Computed values

Compound & Space group & System & measured & Functional & Remark & Result \\
\hline
NbTaLi$_8$K$_2$O$_{10}$ & No. 1 & -0.8% biaxial strain in the (010) plane & - & LDA & doubtful & reciprocal of the direction-averaged inverse hole effective mass 1.994 m₀ \\
anti-Ruddlesden-Popper Ca$_4$Sb$_2$O & - & +0.8% biaxial strain in the (001) plane & - & PBEsol & - & reciprocal of the direction-averaged inverse hole effective mass 0.302 m₀; energy difference ΔE with respect to the unstrained lattice 1.050 meV per atom; direction-averaged in-plane stress σ$_{ip}$ (positive for tension) 0.916 GPa \\
Ga$_6$Al$_2$Te$_3$Se$_3$S$_2$ & No. 6 & at 6 GPa & - & GLLB-SC & - & reciprocal of the direction-averaged inverse hole effective mass 0.307 m₀ \\
SnHf$_3$O$_8$ & No. 115 & at 2 GPa & - & PBE & doubtful & reciprocal of the direction-averaged inverse hole effective mass 1.384 m₀ \\
W$_2$Se$_3$Te & - & two-dimensional structure, +1.6% biaxial strain in its plane & - & RPBE & - & reciprocal of the direction-averaged inverse hole effective mass 0.429 m₀ \\
calcium carbonate & No. 62 & +2.4% biaxial strain in the (001) plane, other dimensions held & - & PBE+D3 & doubtful & reciprocal of the direction-averaged inverse hole effective mass 2.916 m₀ \\
GeSi3O8 & Cmmm & +1.6% biaxial strain in the (001) plane, other dimensions held & - & TPSS & - & reciprocal of the direction-averaged inverse hole effective mass 1.312 m₀; energy difference ΔE with respect to the unstrained lattice 6.880 meV per atom; direction-averaged in-plane stress σ$_{ip}$ (positive for tension) 8.280 GPa \\
Ca3ZnF8 & Cmmm & - & - & PBE+U & - & reciprocal of the direction-averaged inverse hole effective mass 5.186 m₀ \\
wurtzite magnesium telluride & - & - & - & optB88-vdW & - & reciprocal of the direction-averaged inverse hole effective mass 0.465 m₀ \\
NbTaNa$_2$O$_6$ & No. 25 & at 12 GPa & - & r²SCAN & doubtful & reciprocal of the direction-averaged inverse hole effective mass 1.531 m₀ \\
CrInO$_3$ & No. 161 & - & CrInO3 (Pnma): ordered moment = 2.5 μB (for Cr, at 1.5 K, by neutron diffraction, on a polycrystal) & r2SCAN+rVV10 & - & reciprocal of the direction-averaged inverse hole effective mass 2.975 m₀; maximum local spin moment 2.889 Bohr magnetons \\
Zr$_2$BiLiO$_6$ & No. 123 & - & - & PBE & doubtful & reciprocal of the direction-averaged inverse hole effective mass 1.682 m₀ \\